DFT results

compound	symmetry	system	theory	result	experiment
trigonal Cd$_{3}$MgZn$_{2}$O$_{6}$	P31m	-	r²SCAN	a 5.859 angstrom; c-axis length 5.626 angstrom; crystal density 5.841 g/cm^3; mean nearest-neighbour (NN) spacing 2.018 angstrom; shortest interatomic distance 1.939 angstrom	-
trigonal MgZn$_{5}$O$_{6}$	P3m1	Ga$_\text{Zn}$ (site 2 of 5), 1 of 15 replaced	GGA-PBEsol	a 3.252 angstrom; c-axis length 15.63 angstrom; average nearest-neighbor distance at the 4-coordinate dopant site 1.891 angstrom; per-atom volume change ΔV/V$_{0}$ 0.625 %	-
SrCa2MgPb2	Pmn21	Ga substituting for Pb (7-fold site), 25% Ga	GGA-PBE	a 5.000 angstrom; unit cell dimension b 8.018 angstrom; c-axis length 10.02 angstrom; average nearest-neighbor distance at the 7-coordinate dopant site 3.120 angstrom; per-atom volume change ΔV/V$_{0}$ -3.460 %	-
trigonal CaMg$_{2}$Bi$_{2}$	P-3m1	-	GGA-PBE	a 4.790 angstrom; c-axis length 7.721 angstrom; crystal density 5.484 g/cm^3; mean nearest-neighbour (NN) spacing 3.024 angstrom; shortest interatomic distance 2.949 angstrom	a = 4.73, c = 7.68 Å (diffraction), density 5.8 g/cm³ (Al2CaSi2 type, direct density measurement)
orthorhombic Ti$_{4}$NbN$_{5}$	Immm	-	GGA-PBE	a 3.027 angstrom; unit cell dimension b 4.290 angstrom; c-axis length 15.17 angstrom; crystal density 5.975 g/cm^3; mean nearest-neighbour (NN) spacing 2.126 angstrom; shortest interatomic distance 2.112 angstrom	-
monoclinic NbW$_{3}$S$_{8}$	Cm	-	PBE+D3(BJ)	a 11.97 angstrom; unit cell dimension b 3.198 angstrom; c-axis length 11.09 angstrom; crystal density 7.128 g/cm^3; mean nearest-neighbour (NN) spacing 2.409 angstrom; cell angle beta (conventional cell) 98.87 degrees	-
tetragonal Hf$_{3}$TiO$_{8}$	I-42m	-	DFT-LDA	a 4.959 angstrom; c-axis length 10.21 angstrom	-
trigonal TeSe	P3$_{2}$21	(0001) biaxial strain, ε$_{∥}$ = +1.6%	PBE+D3(BJ)	a 4.234 angstrom; c-axis length 11.00 angstrom	-
rhombohedral Ti$_{2}$CO	R-3m	-	GGA-PBEsol	a 3.006 angstrom; c-axis length 15.01 angstrom	-
Li6GeMoO8	P2	-	GGA-PBE	a 4.976 angstrom; unit cell dimension b 6.078 angstrom; c-axis length 5.078 angstrom	-
tetragonal SnGeO$_{4}$	P-42$_{1}$m	Bi$_\text{Sn}$, 1 of 4 replaced	r²SCAN	a 4.630 angstrom; c-axis length 6.196 angstrom; average nearest-neighbor distance at the 6-coordinate dopant site 2.167 angstrom; per-atom volume change ΔV/V$_{0}$ 3.412 %	-
n = 2 Ruddlesden–Popper Sr$_{3}$Ti$_{2}$O$_{7}$	-	-	GGA-PBEsol	a 3.890 angstrom; c-axis length 20.25 angstrom	a = 3.899, c = 20.308 Å (Ruddlesden-Popper n=2)
monoclinic Pb$_{2}$SeTe	Pm	Au$_\text{Pb}$ (site 1 of 6), 1 of 12 replaced	r²SCAN	a 7.794 angstrom; unit cell dimension b 4.446 angstrom; c-axis length 10.94 angstrom; average nearest-neighbor distance at the 6-coordinate dopant site 2.976 angstrom; per-atom volume change ΔV/V$_{0}$ -2.021 %	-
hexagonal antiperovskite Ba$_{3}$NBi	-	-	GGA-PBE	a 7.765 angstrom; c-axis length 6.800 angstrom; crystal density 5.938 g/cm^3; mean nearest-neighbour (NN) spacing 2.952 angstrom; shortest interatomic distance 2.719 angstrom	a = 7.611, c = 6.679 Å (2H, BaNiO3 type)
Cd2AuAg	Fm-3m	Zn substituting for Au, 12.5% Zn	DFT-LDA	a 6.532 angstrom; average nearest-neighbor distance at the 8-coordinate dopant site 2.811 angstrom; per-atom volume change ΔV/V$_{0}$ -0.352 %	-
monoclinic Pb$_{3}$Sn$_{3}$S$_{5}$Se	Cm	Li$_\text{Sn}$ (next to 4 S and 2 Se), with 11.1% lithium	r²SCAN	a 13.87 angstrom; unit cell dimension b 4.174 angstrom; c-axis length 11.92 angstrom; average nearest-neighbor distance at the 6-coordinate dopant site 2.906 angstrom; per-atom volume change ΔV/V$_{0}$ -5.245 %	-
orthorhombic RuNiSi$_{2}$	Pmn2$_{1}$	-	r²SCAN	a 3.034 angstrom; unit cell dimension b 5.422 angstrom; c-axis length 6.201 angstrom	-
monoclinic WMo$_{3}$Se$_{2}$Te$_{6}$	Pm	-	PBE+D3(BJ)	a 6.220 angstrom; unit cell dimension b 3.425 angstrom; c-axis length 13.16 angstrom; crystal density 8.283 g/cm^3; mean nearest-neighbour (NN) spacing 2.661 angstrom; cell angle beta (conventional cell) 93.89 degrees	-
NiAs-type MnSe	P63/mmc	Au substituting for Mn, 1 in 18	GGA-PBE	a 3.806 angstrom; c-axis length 6.169 angstrom; average nearest-neighbor distance at the 6-coordinate dopant site 2.773 angstrom; per-atom volume change ΔV/V$_{0}$ 0.866 %	-
trigonal Mo$_{4}$S$_{3}$Se$_{5}$	P3m1	P$_\text{Se}$ (site 5 of 5), with 20% phosphorus	r2SCAN+D3(BJ)	a 3.250 angstrom; c-axis length 24.89 angstrom; average nearest-neighbor distance at the 3-coordinate dopant site 2.408 angstrom; per-atom volume change ΔV/V$_{0}$ -2.435 %	-
Bi$_{2}$BrI$_{5}$	-	two-dimensional structure	GGA-PBEsol	a 7.590 angstrom; unit cell dimension b 12.92 angstrom; mean nearest-neighbour (NN) spacing 2.996 angstrom; distance between the outermost atomic planes 3.661 angstrom; average distance from I to its 2 nearest neighbors 3.070 angstrom	-
orthorhombic Ta$_{2}$NbAl$_{9}$	Fmmm	-	GGA-PBE	a 5.453 angstrom; unit cell dimension b 8.588 angstrom; c-axis length 16.36 angstrom	-
In5PAs4	R3m	Ge substituting for As (site 1 of 4), 6.25% Ge	r²SCAN	a 4.283 angstrom; c-axis length 52.76 angstrom; average nearest-neighbor distance at the 4-coordinate dopant site 2.616 angstrom; per-atom volume change ΔV/V$_{0}$ 0.058 %	-
Hf$_{2}$ZrNb$_{2}$S$_{10}$	-	Sb$_\text{S}$ (site 6 of 10) in a sheet, with 10% antimony	GGA-PBEsol	a 3.469 angstrom; unit cell dimension b 30.27 angstrom; distance between the outermost atomic planes 3.562 angstrom; average nearest-neighbor distance at the 3-coordinate dopant site 2.939 angstrom; per-atom area change ΔA/A$_{0}$ -0.488 %	-